Calculated properties

Ti₈P₂Sb₅As (Fmm2) / DFT (PBEsol) / cell volume per atom 19.3 Å3/atom
AlGa₃N₃P (R3m), 50% unlike-species pairs, Cm ordering / DFT (PBEsol) / cell volume per atom 13.1 Å3/atom
BiRhSe (P2₁3) / r2SCAN meta-GGA / cell volume per atom 21.3 Å3/atom
PdPt₄Fe₅ (Pmmm), at a pressure of 8 GPa / SevenNet-0 (machine-learned potential) / cell volume per atom 13.3 Å3/atom
GaCu₂Mn (F4̄3m) / r2SCAN meta-GGA / cell volume per atom 12.9 Å3/atom
γ-GeTe (Pnma), at a pressure of 2 GPa / r²SCAN+rVV10 / cell volume per atom 25.3 Å3/atom [expt.: GeTe (Fm-3m) at ambient pressure: volume 27.16 Å³/atom (diffraction)]
ZrTi₂Se₅Te (P3m1), (0001) in-plane biaxial strain of -1.5% / rev-vdW-DF2 / cell volume per atom 23.1 Å3/atom
NbMnSr₂O₆ (Fm3̄m) / PET-OMat-S (machine-learned potential) / cell volume per atom 13.0 Å3/atom